crystal & symmetry & expt. & functional & remark & calculated band gap [eV] \\
\hline
Hg2O & P3121 & - & HSE & - & 0.69 \\
Na2LuSbTe4 & P2/m & - & HSE & - & 1.40 \\
Ba4Cu3MoO12 & C2/m & - & r²SCAN & - & 0.72 \\
LiPbBr3 & Cmcm & - & r²SCAN & - & 3.61 \\
ReO3-type CaHfF6 & - & - & HSE & - & 9.53 \\
LiBe(BH4)H2 & Cc & - & GGA-PBE & - & 5.54 \\
TbIrGe2 & Immm & - & r²SCAN & 4f levels left out & 0.00 \\
Tl2PtF6 & P-3m1 & - & r2SCAN+rVV10 & - & 2.72 \\
K4MgTe3O12 & P1 & - & r²SCAN & - & 1.91 \\
SiPN3 & P21 & - & HSE & - & 5.78 \\
NaLuHf2O6 & Pmc21 & - & G0W0 with spin-orbit coupling & - & 7.12 \\
CsLa2CuS4 & Cmcm & - & HSE & - & 1.96 \\
GdSiTe3 & C2/m & - & r2SCAN+rVV10 & - & 1.14 \\
AgCuF6 & R-3 & - & r²SCAN & - & 1.02 \\
Rb3TlF6 & I4/mmm & - & HSE & - & 4.92 \\
Li2AgPb & F-43m & - & r²SCAN & - & 0.00 \\
tetragonal Ba2YTaO6 & - & Ba2YTaO6 (Fm-3m): band gap = 4.6 eV (powder, diffuse reflectance) & HSE & - & 5.08 \\
ordered RbBa0.5Ca0.5Br3 & Fm-3m & - & HSE & - & 5.05 \\
RbCdBr3 & Pnma & - & HSE & - & 4.10 \\
monoclinic Y2O3 & C2/m & Y2O3 (Ia-3): band gap = 5.6 eV (approximate value) & r²SCAN & - & 4.59 \\
Pb10Si6O21Cl2 & P63/m & - & r2SCAN+rVV10 & - & 3.05 \\
osarsite (OsAsS) & P21/c & optical gap = 1.3 eV (298 K, approximate value, diffuse reflectance) & HSE & - & 1.91 \\
Zn3AsI3 & Pm & - & HSE & - & 2.44 \\
Bi2CrO6 & I-42m & Bi2CrO6 (phase not stated): band gap = 2.05 eV & r2SCAN+rVV10 & - & 2.63 \\
Na5In2Te6 & Cmc21 & - & r2SCAN+rVV10 & - & 1.34 \\
Na3Cr4O8 & R-3m & - & r²SCAN & - & 0.00 \\
Nb3PdH3 & P4/mmm & - & GGA-PBE & - & 0.00 \\
RbNaSn2 & P21/c & - & HSE & - & 1.11 \\
AgAlGeSe4 & I-4 & AgAlGeSe4 (phase not stated): optical gap = 2.02 eV (298 K) & HSEsol & - & 2.44 \\
ordered CuGa0.5Al0.5Se2 & P-42c & CuGa0.5Al0.5Se2 (alloy): band gap = 2.21 eV (single crystal, 10 K, from A exciton series, wavelength-modulated reflectivity) & r²SCAN & - & 0.87 \\
Ba2Mn2As2O & P-4m2 & - & r²SCAN & - & 0.48 \\
Hg4O2BrF & C2 & - & HSE & - & 2.53 \\